DFT results

compound  symmetry  case  measured  theory  remark  result
KAg2PS4  I-42m  -  volume 22.56 Å³/atom (diffraction)  PBE+D3  -  volume 22 Å³/atom
CsCl-type CdTm  -  -  -  r²SCAN+D3  -  bulk modulus 70 GPa
antimony pentoxide  C2/c  -  -  PBE0  -  calculated least direct gap 3.18 eV
L12 Fe3Pt  Pm-3m  -  -  BEEF-vdW  -  energy of formation -0.1 eV/atom
L21 Co2GaTi  -  -  volume 12.50 Å³/atom (diffraction)  GGA-PBEsol  -  volume 12 Å³/atom
chromium(II) chloride  Pnnm  -  volume 23.00 Å³/atom (diffraction)  BLYP  it relaxed far from the starting structure  volume 75 Å³/atom
full-Heusler GeRu2Ti  -  -  -  revTPSS  -  volume 14 Å³/atom
rock-salt MgS  Fm-3m  -  static permittivity 11 (rock salt)  r²SCAN  -  static permittivity 14
CdI6Tl4  P4/mnc  -  a = 9.222, c = 9.603 Å (diffraction)  MS2  -  lattice constant a 9.159 Å; lattice constant c 9.745 Å
L12 CrPt3  Pm-3m  -  -  vdW-DF3-opt2  -  energy of formation -0.2 eV/atom
MoO7TeZn2  P2_1  structure from r2SCAN relaxation  -  HISS  -  calculated band gap 5.4 eV
zinc blende boron arsenide  -  -  -  LDA  -  energy of formation 0.0 eV/atom
γ-Ag2WO4  Fd-3m  -  -  LAK  -  volume 15 Å³/atom
C15 Al2Ca  Fd-3m  -  bulk modulus 47 GPa  revPBE+D3  -  bulk modulus 63 GPa
gurimite (barium orthovanadate)  -  -  optical gap 4.0 eV (rhombohedral, fundamental absorption boundary, optical absorption)  r²SCAN+rVV10  -  calculated least direct gap 4.36 eV
iron disilicide  Cmce  -  formation enthalpy -19.4 kcal/mol (β-lebeauite, 298 K)  BLYP  -  energy of formation -0.2 eV/atom
awaruite (FeNi3)  -  -  volume 11.14 Å³/atom (diffraction)  PBE+D3  -  volume 11 Å³/atom
strontianite (strontium carbonate)  -  -  volume 12.84 Å³/atom (diffraction)  HSEsol  -  volume 13 Å³/atom
ferrous metasilicate  Pbca  -  a = 5.237, b = 18.418, c = 9.078 Å (297 K, diffraction, on the paper's own axes)  GGA-PBEsol  it relaxed far from the starting structure  lattice constant a 5.287 Å; lattice constant b 18.973 Å; lattice constant c 8.747 Å
dhcp La  P63/mmc  -  a = 3.77 Å (hex, 298 K)  rVV10  -  lattice constant a 3.791 Å; lattice constant c 12.166 Å
rock salt calcium selenide  Fm-3m  -  -  optB86b-vdW  -  isotropic shear modulus 35.4 GPa; isotropic Young's modulus 86.5 GPa; isotropic Poisson's ratio 0.222; elastic constant C11 120 GPa; elastic constant C12 17.9 GPa; elastic constant C13 17.9 GPa
Cl5Pb2Rb  P2_1/c  -  band gap 4.83 eV (monoclinic)  GGA-PBE  -  calculated least direct gap 3.76 eV
D023 HfAl3  I4/mmm  -  formation enthalpy -148 kJ/mol (give or take 0.021, at 300 K, by direct drop calorimetry)  BLYP  -  energy of formation -0.4 eV/atom
KO10V4  Cmcm  -  -  r²SCAN+U  -  energy of formation -2.4 eV/atom
polydymite (trinickel tetrasulfide)  -  -  formation enthalpy -301.2 kJ/mol (298 K)  GGA-PBE  -  energy of formation -0.4 eV/atom
calcite-type iron borate  -  -  ordered moment 4.7 μB (for Fe, 77 K)  PBE+D3  D3 may have made this false  spin moment of Fe 3.72 μB
half-Heusler titanium cobalt antimonide  -  -  a = 5.882 Å (half-Heusler, MgAgAs type, ceramic, 300 K, X-ray powder diffraction with Ge standard)  HSEsol  -  lattice constant a 5.768 Å
modified-fluorite ruthenium dioxide  -  -  a = 4.859 Å (time-of-flight neutron powder diffraction)  GGA-PBE  -  lattice constant a 4.874 Å
wolframite-type MgMoO4  P2/c  -  MgMoO4 (C2/m): static permittivity 7 (polycrystal, microwave measurement)  r²SCAN+D4  -  static permittivity 14
cadmium indium sulfide  Fd-3m  structure from r2SCAN relaxation  smallest direct gap 2.62 eV (spinel, 300 K, allowed transition, optical)  HSE  -  calculated least direct gap 2.34 eV
Bi4Ce3Pd3  I-43d  -  a = 10.052 Å (X-ray diffraction)  optB88-vdW  -  lattice constant a 10.060 Å
calcite-type gallium borate  -  -  -  GGA-PBEsol  -  energy of formation -2.2 eV/atom